M-type YTaO4, substitutional K on the Y site (K_Y), 1 of 8 replaced / r2SCAN+D3(BJ)-ATM / theoretical widest band gap in the vicinity of the Fermi level: 3.702 eV / theoretical energy separation between the highest filled and lowest empty states: 0.610 eV [experimental value: undoped YTaO4 (C2/c): band gap 5.0 eV (transmittance)]
(010)-oriented RhPd5 surface (space group #65), thickness t = 11.6 Å / hybrid DFT (HSE06) / theoretical bandgap energy: 0.00 eV
Sc2NiAl (space group #123) / SevenNet-0 (machine-learned potential) / ΔE_f: -0.52 eV atom⁻¹
(11-20)-oriented In4P3Sb surface (space group #160), thickness t = 8.5 Å / DFT-PBEsol / surface formation energy: 0.52 J m⁻²